Computed values

K$_4$Na$_4$AsPCl$_2$ (No. 6), neutral phosphorus self-interstitial (P$_{i}$), 24-site supercell
functional: SCAN
net magnetic moment of the simulation cell (spin only): 1 μ_B
maximum local spin moment: 0.166 μ_B

ordered Sc$_{0.4}$In$_{0.4}$Al$_{0.2}$N (No. 44), neutral missing scandium atom (v$_{Sc}$) (site 2 of 2), 30-site supercell
functional: PBE
remark: doubtful: the moment doesn't fit the electron count, so bands are partly filled on this k-mesh
net magnetic moment of the simulation cell (spin only): 2.728 μ_B
maximum local spin moment: 0.390 μ_B

Ti$_2$NbCN$_2$ (No. 71)
functional: PBE
cell volume per atom: 10.2 A^3/atom

GeSSe, neutral S vacancy in a sheet, 36-atom cell
functional: PBE
vertical distance between the top and bottom atoms: 3.040 Å
average outward breathing displacement of the defect's nearest neighbours: 0.318 Å
largest atomic shift in the host crystal: 0.323 Å

ZrRuN$_2$ (No. 166)
functional: HSE03
calculated band gap E$_g$: 1.43 eV

Ge2SSe (P21/m)
functional: revPBE
calculated E$_g$^dir: 1.135 eV
expt.: Ge2SSe (alloy, Pnma): smallest direct gap 1.38 eV (polarised absorption and photoreflectance)

BiCuSeO (No. 129), (100) slab, 5.8-Å-thick slab
functional: r2SCAN
E$_{vac}$ − E$_F$: 4.00 eV

Hf5C2N3 (C2/m)
functional: PBEsol
formation enthalpy: -1.64 eV/atom

HfNb$_8$N$_9$ (No. 44), two solute atoms near each other
functional: r2SCAN
cell parameter a: 8.718 Å
b-axis lattice constant: 8.718 Å
lattice parameter c: 10.38 Å
minimum distance between the two hafnium atoms: 2.929 Å

Mg$_2$PtO$_4$ (No. 74), neutral missing oxygen atom (v$_{O}$) (next to 3 Mg and 1 Pt), 28-atom supercell, referenced to the pure elements
functional: SevenNet-0 (machine-learned potential)
E$_{form}$: 3.27 eV

ordered Ga$_{0.4}$Al$_{0.6}$As (No. 8)
functional: r2SCAN
calculated band gap E$_g$: 1.47 eV

ferroelectric LiTaO$_3$ (No. 161), (11$\bar{2}$0) slab, 10.3-Å-thick slab
functional: SevenNet-l3i5 (machine-learned potential)
surface energy σ: 1.12 J/m²